DFT results

Q: What does r2SCANh give for orthorhombic lithium gallium diselenide (on the r2SCAN structure)?
A: The computed Eg (direct) is 3.29 eV.
As measured, LiGaSe2 (Pna21) has a band gap of 3.66 eV (at 80 K, from the optical absorption edge, on a single crystal).